Volume, by material and method

LaI (P63/mmc)
- calculated, DFT-LDA: 30.53 Å³/atom
- calculated, DFT (PBE): 33.25 Å³/atom
- calculated, MACE-MPA-0 (machine-learned potential): 33.4 Å³/atom
- calculated, DFT (PBEsol): 31.27 Å³/atom
- calculated, r2SCAN meta-GGA: 33.5 Å³/atom
- experiment: 32.46 Å³/atom (diffraction)

CuC6O4N8H4 (P-1)
- calculated, r2SCAN+rVV10: 10.65 Å³/atom
- experiment: 10.96 Å³/atom (123 K, diffraction)

CaMg3SiN4 (I41/a)
- calculated, r2SCAN meta-GGA: 12.05 Å³/atom
- calculated, HSE06 hybrid DFT: 12.03 Å³/atom
- calculated, r2SCANh: 11.98 Å³/atom
- experiment: 12.18 Å³/atom (293 K, diffraction)

C14H18O6 (P-1)
- calculated, r2SCAN+rVV10: 8.21 Å³/atom
- experiment: 8.98 Å³/atom (296 K, diffraction)

Sr3Si2As4 (C2/c)
- calculated, HSE06 hybrid DFT: 27.13 Å³/atom
- calculated, r2SCAN meta-GGA: 27.12 Å³/atom
- calculated, LAK: 27.94 Å³/atom
- calculated, DFT (PBEsol): 26.29 Å³/atom
- calculated, DFT (PBE): 27.5 Å³/atom
- experiment: 26.78 Å³/atom (diffraction)

vacancy-ordered double perovskite Cs2WBr6
- calculated, DFT (PBE): 37.66 Å³/atom
- experiment: 34.34 Å³/atom (diffraction)

Ga2SnGeS6 (Fdd2)
- calculated, HSE06 hybrid DFT: 24.78 Å³/atom
- calculated, DFT-LDA: 22.32 Å³/atom
- calculated, DFT (PBEsol): 23.44 Å³/atom
- calculated, PBE0: 24.73 Å³/atom
- calculated, DFT (PBE): 25.38 Å³/atom
- experiment: 23.79 Å³/atom (298 K, diffraction)

Cs2C2O4 (P21/c)
- calculated, r2SCAN+rVV10: 18.65 Å³/atom
- calculated, r2SCAN meta-GGA: 19.35 Å³/atom
- experiment: 19.46 Å³/atom (diffraction)

Rb2B2Se7 (C2/c)
- calculated, r2SCAN meta-GGA: 28.9 Å³/atom
- calculated, r2SCAN+rVV10: 27.48 Å³/atom
- experiment: 27.76 Å³/atom (diffraction)

SrCu9Si4 (I4/mcm)
- calculated, r2SCAN meta-GGA: 13.47 Å³/atom
- experiment: 13.78 Å³/atom (diffraction)

C2H9N11O8 (C2/c)
- calculated, vdW-DF3-opt2: 9.026 Å³/atom
- calculated, rVV10: 9.139 Å³/atom
- calculated, PET-OMAD-S+D3(BJ) (machine-learned potential): 8.944 Å³/atom
- calculated, r2SCAN+D3(BJ): 8.975 Å³/atom
- calculated, HSE06+D3(BJ): 9.335 Å³/atom
- experiment: 9.28 Å³/atom (150 K, diffraction)
- experiment: 9.33 Å³/atom (200 K, diffraction)
- experiment: 9.18 Å³/atom (100 K, diffraction)

SmBi2O4Br (P4/mmm)
- calculated, DFT (PBEsol): 17.34 Å³/atom
- calculated, r2SCAN meta-GGA: 17.87 Å³/atom
- calculated, HSE06 hybrid DFT: 17.76 Å³/atom
- calculated, r2SCAN+D4: 17.63 Å³/atom
- calculated, r2SCAN+rVV10: 17.59 Å³/atom
- experiment: 17.56 Å³/atom (diffraction)